PBEsol predicts that WSi in P-6m2 has an elastic-constant Debye temperature TD of 425.0 K.
PBE+D3(BJ) predicts that InAlN2 in P-4m2 has a bulk modulus K of 160 GPa.
MACE-MPA-0 (machine-learned potential) predicts that Fe2CoNi in P2/m has an E_form of 0.04 eV/atom.
PET-OMat-S (machine-learned potential) predicts that HfWO5 in Pm (remark: without LO-TO splitting) has a highest phonon wavenumber at q = 0 (without LO–TO splitting) of 858 1/cm.
rSCAN gives a 2D form of SnO (+4% in-plane uniaxial strain perpendicular to the shortest lattice vector, other dimensions fixed) (remark: doubtful: it relaxed to a cell whose proportions differ from the given one's by over 8%) an ionization energy of 5.75 eV.
PBEsol predicts that Ca2Sn in P63/mmc has a mean atomic volume of 29.0 Å³/atom.
In the lab, Al0.5In0.5P (alloy, F-43m) shows a smallest direct gap of 2.69 eV (film, 5 K). HSE06@PBE gives InAlP2 in P3m1 a computed bandgap energy of 2.18 eV.
As measured, Mg2Sn (antifluorite, Fm-3m) at ambient pressure has a band gap of 0.21 eV (298 K). PBE gives antifluorite Mg2Sn in Fm-3m (pressurized to 6 GPa) (remark: doubtful: the gap is so narrow that the bands may be crossed or inverted) a computed bandgap energy of 0.02 eV.
PBE predicts that ScPb2TaS6 in Fm-3m (remark: doubtful: the gap is so narrow that the bands may be crossed or inverted) has a computed direct band gap of 0.136 eV.
PBEsol gives ScVSn2 in Pmn21 (ferromagnetic order) a mean atomic volume of 20.6 Å³/atom.
PBE gives V2RuFe3P12 in P2/m an a of 5.141 angstrom, a unit-cell parameter b of 2.739 angstrom, a lattice constant c of 17.67 angstrom and a conventional unit cell angle β of 90.20 °.
HSE06@PBE gives KAgTa2O6 in R32 a computed direct band gap of 4.030 eV.
PBE+D3(BJ) predicts that BiSbSe2I2 in Pmn21 ((010) biaxial strain, ε = -2.25%) has a distance from antimony to the furthest atom in its first coordination sphere of 2.767 angstrom and a lattice strain Δd/d0 of the (010) planes of 1.610 %.
PBEsol gives L12 Ni3Fe in Pm-3m ((001) biaxial strain, ε = +2.4%) a density of 8.915 g/cm^3, an average nearest-neighbor distance of 2.461 angstrom, a distance from iron to the closest atom in its first coordination shell of 2.461 angstrom, a distance from iron to the furthest atom in its first coordination sphere of 2.525 angstrom and a lattice strain Δd/d0 of the (001) planes of -2.789 %.
PBEsol predicts that In4AlBN6 in P3m1 (at 8 GPa) has an a of 3.293 angstrom, a lattice constant c of 15.97 angstrom, a density of 6.434 g/cm^3, an average nearest-neighbor distance of 1.923 angstrom, a distance from indium to the closest atom in its first coordination shell of 2.079 angstrom and a distance from indium to the furthest atom in its first coordination sphere of 2.132 angstrom.
PBE predicts that Hf5ZrN6 in P2/m (shear strain of +2.25% between the [010] and [001] directions) has a N(E) within ~0.4 eV of EF of 0.297 states/eV per atom, a strain energy per atom of 3.538 meV per atom and a τ of 4.352 GPa.
PBEsol predicts that GaAl5N3P3 in Cm (-1% biaxial strain in the (001) plane) has a mean atomic volume of 14.6 Å³/atom.
PBEsol gives W2Co3Ni3 in Pmmm an E_form of -0.03 eV/atom.
MACE-MPA-0 (machine-learned potential) gives CoCuSn8 in C222 a Hill-averaged shear modulus GH of 17.41 GPa, a Hill-averaged Young's modulus of 47.32 GPa, a Voigt-Reuss-Hill Poisson ratio ν_VRH of 0.359, a longitudinal sound speed in the polycrystalline material of 3.233 km/s, a vt (polycrystal) of 1.515 km/s and an elastic-constant Debye temperature TD of 177.3 K.
In experiments on RuAs2 (Pnnm), the optical gap is 0.8 eV (300 K, direct, approximate). GW (G0W0@PBE) gives marcasite-type RuAs2 a computed bandgap energy of 0.81 eV.
PBEsol gives SrPbTi2S6 in P4/mmm a N(E) within ~0.2 eV of EF of 0.289 states/eV per atom.
PBEsol predicts that Mn2PAs in Pmn21 ((001) biaxial strain, ε = +3%) has a spin polarisation in the vicinity of the Fermi level of -36.92 %, a largest on-site spin moment of 1.700 μB, a strain energy per atom of 18.45 meV per atom and an average in-plane stress (tensile positive) of 7.320 GPa.
LDA gives TlGaCl2Br2 in C2/m a mean atomic volume of 25.3 Å³/atom.
PBEsol predicts that Ga2AlBP4 in Pm has a density of 3.508 g/cm^3, an average nearest-neighbor distance of 2.168 angstrom, an a of 6.101 angstrom, a unit-cell parameter b of 3.653 angstrom, a lattice constant c of 6.397 angstrom and a conventional unit cell angle β of 90.15 °.
PBEsol gives α-B in R-3m (remark: without LO-TO splitting) a highest phonon wavenumber at q = 0 (without LO–TO splitting) of 1185 1/cm.
PBEsol gives NbMo in P2/m a N(E) within ~0.2 eV of EF of 0.613 states/eV per atom.
HSE06 predicts that CsLuS2 in P63/mmc has a computed direct band gap of 3.884 eV.
LDA gives Sn2CGe in Pmn21 an E_form of 0.55 eV/atom.
PET-OMat-S+D3(BJ) (machine-learned potential) predicts that Al3Nb3N8 in Pm has a Hill-averaged shear modulus GH of 42.73 GPa, a Hill-averaged Young's modulus of 116.0 GPa, a Voigt-Reuss-Hill Poisson ratio ν_VRH of 0.357, a longitudinal sound speed in the polycrystalline material of 6.805 km/s, a vt (polycrystal) of 3.209 km/s and an elastic-constant Debye temperature TD of 451.8 K.
PBE predicts that BaSrGa4 in Pmmm has an E_form of -0.49 eV/atom.
r²SCAN gives MgCdZnSe3 in P3m1 (in the MgCdZnS3 lattice) a computed direct band gap of 2.030 eV.
PBE gives CoFe2 in Fmmm ((001) biaxial strain, ε = -3%) a mean atomic volume of 11.1 Å³/atom.